Simulation summary

Task: estimate the DFT-r2SCAN result for a (11-20)-oriented surface of rhombohedral Al5PAs3Sb (R3m, rhombohedral) (d_slab = 6.1 Å).
Answer: calculated Eg 0.40 eV

Q: What does DFT-PBEsol give for a (10-10)-oriented surface of trigonal Sn3STe2 (P-3m1, trigonal) (d_slab = 3.7 Å)?
A: The vacuum work function is 4.10 eV.

Q: What does r2SCAN+D3(BJ) give for hexagonal InS (P63/mmc, hexagonal)?
A: The calculated Eg is 1.27 eV.
Experimentally, InS (Pnnm) has a band gap of 1.9 eV (single crystal, 300 K, optical measurements).

Task: estimate the PET-OMat-S (machine-learned potential) result for monoclinic Cd9Zn2HgS12 (Cm, monoclinic).
Answer: bulk modulus K 54 GPa